r2SCAN run on In2 O5 Ti1 [Pnma], (101) face finished: valence band maximum below the vacuum level = 6.65 eV
r2SCAN run on Ag2 Ga1 Zn1 [Fm-3m] finished: average volume per atom = 16.1 Å^3/atom
r2SCAN run on ordered BeTe₀.₇₅Se₀.₂₅ [P-4m2], temperature: 300, carriers: electrons, doping: 19 finished: ratio of the maximum n-type power factor along the best axis to the worst-axis power factor at the same carrier concentration (AMSET, 300 K) = 1.7, maximum figure of merit zT under electron doping at 300 K using an assumed lattice thermal conductivity = 0.18, conduction-band deformation potential = 1.9 eV, electronic dielectric constant supplied to AMSET = 6.6
HSE06 run on chalcopyrite CuGaS₂ [I-42d] finished: calculated Eg (direct) = 2.20 eV, calculated band gap including spin-orbit coupling = 2.20 eV [observed: band gap = 2.44 eV (chalcopyrite), band gap = 2.53 eV]
r2SCAN run on BiGaO3 [Pcca] finished: bulk modulus K = 94 GPa
r2SCAN run on Fe7 Mn6 [R-3m] finished: average volume per atom = 12.8 Å^3/atom
r2SCAN run on Al2 Li3 Zn1 [I4₁/amd] finished: heat of formation = -0.24 eV atom⁻¹
Meep, on r2SCAN run on Pd8Au2Ge [C2/m] finished: wire-grid polarizer extinction ratio at 193 nm = 14.3 dB, wire-grid transmittance T at λ = 193 nm = 25 %
r2SCAN run on spinel CuCr₂S₄ finished: average volume per atom = 17.0 Å^3/atom [observed: volume = 16.91 Å³/atom (diffraction)]
HSEsol run on K2CuNbS4 [Fddd] finished: calculated Eg (direct) = 3.22 eV, calculated band gap including spin-orbit coupling = 3.02 eV, mass density = 2.92 g cm⁻³, ΔE vs. competing phases = -5 meV atom⁻¹
r2SCAN run on K1 O2 Sm1 [R-3m] (remark: 4f levels left out) finished: calculated band gap Eg = 4.25 eV
r2SCAN+U run on Cu1 Mg30 Mn1 O32 [P4/mmm] finished: average volume per atom = 9.3 Å^3/atom